Calculated properties

## monoclinic Sr2Sc2O5 in C2/m, under an applied pressure of 10 GPa
DFT-PBEsol results
volume: 12.9 Å³ per atom

## Cd3Hg2Se5 in R3m, +1% biaxial strain in the (10-10) plane, other dimensions held
Stillinger-Weber (force field) results
remark: without LO-TO splitting
highest zone-center phonon frequency: 250 cm⁻¹

## tetragonal SnCd4Se5 in I-4, (001) in-plane biaxial strain of +3%, no out-of-plane cell relaxation
SG4 results
calculated smallest direct gap: 1.397 eV

## CsIrS2 in R3m
GW (G0W0@r²SCAN) results
calculated band gap: 2.16 eV

## tetragonal MoNi6Zn in P4/mmm
DFT-HSE06 results
elastic constant C44: 135.3 GPa
Poisson's ratio (Hill average): 0.288
longitudinal speed of sound in a polycrystal: 6.077 km/s
transverse speed of sound in a polycrystal: 3.313 km/s
elastic Debye temperature: 491.1 K

## tetragonal MgCaTe2 in P4/mmm
DFT-PBEsol results
remark: doubtful; without LO-TO splitting
highest zone-center phonon frequency: 200 cm⁻¹

## zinc-blende beryllium selenide in F-43m
HLE17 results
calculated band gap: 4.03 eV
lab value: band gap = 4.3 eV (adamantine, 300 K)

## zircon-type lanthanum orthovanadate
DFT-r2SCAN results
formation energy: -3.33 eV per atom

## chalcopyrite ZnSnAs2 in I-42d
DFT-PBEsol results
lowest optical phonon at the zone centre (negative if imaginary): 59.17 cm⁻¹
mean lattice thermal conductivity at 300 K: 15.24 W/(m K)
lattice thermal conductivity across the c axis at 300 K: 14.98 W/(m K)
lattice thermal conductivity along the c axis at 300 K: 15.75 W/(m K)
mean lattice thermal conductivity at 300 K with a single isotope of each element: 15.65 W/(m K)
lab value: thermal conductivity = 5.6 W/(m K) (polycrystal, 300 K, flash thermal diffusivity), thermal conductivity = 15 W/(m K) (chalcopyrite, 300 K), thermal conductivity = 7.4 W/(m K) (298 K)

## WPt3 in P4/mmm
DFT-r2SCAN results
density of states within about 0.2 eV of the Fermi level: 0.722 states/eV per atom
mean Fermi velocity: 5.449 10⁵ m/s
Drude plasma energy (mean over directions): 6.970 eV
Drude plasma energy (in the basal plane): 7.723 eV
Drude plasma energy (along c): 5.143 eV
resistivity times mean free path, ρλ (mean over directions): 6.773 10⁻¹⁶ Ω m²

## tetragonal LaRh2Si2N in I4/mmm, +1.5% biaxial strain parallel to (100)
DFT-HSE06 results
remark: without LO-TO splitting
highest zone-center phonon frequency: 931 cm⁻¹

## Sc2ZnIn in P4/mmm
DFT-PBEsol results
remark: without LO-TO splitting
highest zone-center phonon frequency: 227 cm⁻¹

## monoclinic LaHf2Cd3In6 in C2/m
MACE-MPA-0 (machine-learned potential) results
formation energy: -0.19 eV per atom

## Nb4B2SnTe in P-6m2, +2.4% uniaxial strain along [11-20]
MACE-MPA-0 (machine-learned potential) results
lowest optical phonon at the zone centre (negative if imaginary): 75.71 cm⁻¹

## B19 MoIr in Pmma, -1% biaxial strain parallel to (001)
DFT-PBEsol results
lowest optical phonon at the zone centre (negative if imaginary): 119.0 cm⁻¹

## Sc2PbTiO6 in R3
DFT-PBEsol results
remark: without LO-TO splitting
highest zone-center phonon frequency: 676 cm⁻¹

## tetragonal ordered MgS0.6Te0.4 in I-4m2
r²SCANh results
calculated smallest direct gap: 3.153 eV

## orthorhombic MnNiAl2 in Cmmm
DFT-PBEsol results
volume: 12.2 Å³ per atom

## V3Se2 in I4/mmm
vdW-DF3-opt1 results
density of states within about 0.4 eV of the Fermi level: 0.777 states/eV per atom

## hexagonal Na2AgInSe2 in P-6m2
DFT-HSE06 results
density of states within about 0.2 eV of the Fermi level: 0.111 states/eV per atom
elastic constant C11: 52.81 GPa
elastic constant C12: 55.07 GPa
elastic constant C13: 18.38 GPa
elastic constant C33: 23.00 GPa
elastic constant C44: 10.41 GPa

## rhombohedral CsNa2LaCl6 in R3, at the lattice parameters of CsNa2YCl6
DFT-PBEsol results
static dielectric constant: 6.3

## rhombohedral In7P3AsSb3 in R3m
PET-MAD-S 1.6+D3(BJ) (machine-learned potential) results
bulk modulus: 54 GPa

## tetragonal AuGaI4 in I-4, at the lattice parameters of AgGaI4
GW (G0W0@r²SCAN) results
calculated band gap: 3.46 eV

## Na2AlGaS3Te in P1
DFT-PBEsol results
static dielectric constant: 8.9